Calculated properties

MgCu<sub>7</sub>O<sub>8</sub> (magnesium copper oxide) (No. 6); r²SCAN (remark: doubtful: it includes the strain energy of another functional's geometry); formation energy -0.8 eV/atom
NaBr (Pm-3m); revPBE; volume 27 Å³/atom; vs experiment: NaBr (Fm-3m): volume 26.64 Å³/atom (diffraction)
InGaPBi (No. 25); MACE-MPA-0 (machine-learned potential) (remark: doubtful: it relaxed to a cell whose proportions differ from the given one's by over 8%); formation energy -0.1 eV/atom
MoWGe<sub>2</sub>Si<sub>2</sub> (No. 65), sheared by +0.75% between the [100] and [010] axes; GGA-PBE; mean distance to the nearest neighbour 2.643 Å; shortest distance from Mo to its first shell of neighbours 2.656 Å; longest distance from Mo to its first shell of neighbours 2.740 Å
Mg<sub>4</sub>S<sub>3</sub>Te (No. 6), +2.25% uniaxial deformation along [010], cell otherwise fixed; PW91; mean electron effective mass 0.23 m_e
WMoO<sub>6</sub> (tungsten molybdenum oxide) (No. 90); LDA (remark: doubtful); hole mass (harmonic mean over directions) 1.712 m_e
La<sub>4</sub>YLuO<sub>9</sub> (lanthanum yttrium lutetium oxide) (No. 8), (100) in-plane biaxial strain of +1%, no out-of-plane cell relaxation; GGA-PBEsol; theoretical band gap 3.8 eV
SnSiO<sub>4</sub> (No. 216); GGA-PBEsol (remark: doubtful: it includes the strain energy of another functional's geometry); formation energy -2.0 eV/atom
Pb2Cd4Se3Te3 (P3m1); HSE06@PBE; theoretical smallest direct gap 1.096 eV
pyrochlore scandium disilicate (No. 227), under 6 GPa; GGA-PBEsol; hole mass (harmonic mean over directions) 1.359 m_e
paraelectric lithium niobate, (0001) in-plane biaxial strain of +1.5%; HSE06@PBE; theoretical smallest direct gap 4.468 eV; vs experiment: unstrained LiNbO3 (R3c): smallest direct gap 4.3 eV (single crystal, 298 K, direct transition)
galena (lead sulfide) (No. 225); GW (G0W0 from LDA); theoretical band gap 0.6 eV; vs experiment: band gap 0.4 eV (bulk)